AlInGa2Sb4 (space group Pm, monoclinic), +1.6% biaxial strain parallel to (001), zero out-of-plane strain by GGA-PBE => ΔE vs. the undeformed cell 4.763 meV per atom
Cd4Hg2SeTe5 (space group P3m1) by GGA-PBEsol => computed bandgap 0.00 eV
In4GaAl3N8 (space group Cm), +1% biaxial strain in the (001) plane by PET-OMat-S (machine-learned potential) => atomic volume 13.5 Å³ per atom
MoP (space group Pnma) by r²SCAN (remark: doubtful: it includes the strain energy of another functional's geometry) => formation enthalpy -0.59 eV per atom
ZrTiSnSe6, sheet by LAK => E_vac − E_VBM 6.07 eV
zinc germanium nitride (space group P-6m2, hexagonal), under 1.5 GPa by PBE+D3(BJ) => atomic volume 12.7 Å³ per atom; vs measured: ZnGeN2 (Pna21) at ambient pressure: volume = 11.40 Å³/atom (diffraction)
ZrNb7 (space group P2/m, monoclinic) by SevenNet-0 (machine-learned potential) (remark: without LO-TO splitting) => top zone-centre optical mode 149 cm⁻¹
WHfSSe3 (space group P3m1) by optB88-vdW => density of states within about 0.2 eV of the Fermi energy 0.231 states/eV per atom
cubic hafnia by HSE06@PBE => computed E_g^dir 5.687 eV; vs measured: HfO2 (phase not stated): smallest direct gap = 5.9 eV
EuPd2Ge2 (space group P4/nmm), -0.75% biaxial strain in the (110) plane by GGA-PBE => maximum spin magnetic moment on a single atom 6.485 Bohr magnetons, ΔE vs. the undeformed cell 0.781 meV per atom, average in-plane normal stress (+ tensile, − compressive) -0.718 GPa
ScSnGeSbSe5 (space group P3m1, trigonal), (0001)-plane biaxial strain: +1% by optB88-vdW (remark: doubtful: it includes the strain energy of another functional's geometry) => ΔE vs. the undeformed cell 1.672 meV per atom
La5Sn3 (space group P6_3/mcm, hexagonal) by r²SCAN => density of states within about 0.4 eV of the Fermi energy 0.899 states/eV per atom
Al8As5Sb3 (space group Cm, monoclinic) by vdW-DF-cx => formation enthalpy -0.34 eV per atom
SnGe2O6 (space group C2, monoclinic), P1 configuration, 33% heteroatomic pairs by r²SCAN => formation enthalpy -1.68 eV per atom
SnSi2 (space group I-4m2, tetragonal), (110)-plane biaxial strain: -1.6% by PET-MAD-S 1.6 (machine-learned potential) (remark: without LO-TO splitting) => top zone-centre optical mode 452 cm⁻¹
BiSbTe2 (space group P3m1, trigonal), +2.4% strain applied along the [1-100] axis by PBE+D3(BJ) => lattice parameter a 4.364 Å, lattice parameter c 24.54 Å, crystallographic density D_x 7.325 g/cm3, ⟨d_NN⟩ 3.053 Å, shortest Bi–X distance (X in the first shell) 2.995 Å, longest Bi–X distance (X = first-shell neighbor) 3.276 Å
B3 aluminum arsenide by PBEsol+D3(BJ) => computed E_g^dir 2.091 eV; vs measured: smallest direct gap = 3.0 eV (approximate)
Ba2CuO2Br (space group R-3m, rhombohedral), in the Sr2CuO2Br lattice by GGA-PBEsol => computed bandgap 2.23 eV
Fe2CoPd (space group P4/mmm), +1.5% shear strain between [100] and [001] by r²SCAN (remark: doubtful: it relaxed to a cell whose proportions differ from the given one's by over 8%) => density of states within about 0.2 eV of the Fermi energy 0.793 states/eV per atom, average Fermi velocity 3.565 10⁵ m/s, degree of spin polarisation around E_F -68.14 %, maximum spin magnetic moment on a single atom 3.161 Bohr magnetons, ΔE vs. the undeformed cell 0.887 meV per atom, shearing stress (τ) 1.483 GPa
LiGaO2 (space group I41/amd) by GGA-PBE => atomic volume 9.0 Å³ per atom; vs measured: LiGaO2 (Pna21): volume = 10.75 Å³/atom (diffraction)
silicon carbide (space group Pmma, orthorhombic) by GGA-PBEsol => density of states within about 0.2 eV of the Fermi energy 0.142 states/eV per atom
Pt3NiGeSi3 (space group Pm) by SCAN => density of states within about 0.2 eV of the Fermi energy 0.266 states/eV per atom
RuCuAl2 (space group P4/mmm, tetragonal) by GGA-PBE => lowest optical phonon frequency at Γ (imaginary shown as negative) 135.6 cm⁻¹
MnFe6Pt2Pd (space group P4mm, tetragonal), -0.5% strain applied along the [001] axis by GGA-PBEsol => atomic volume 12.3 Å³ per atom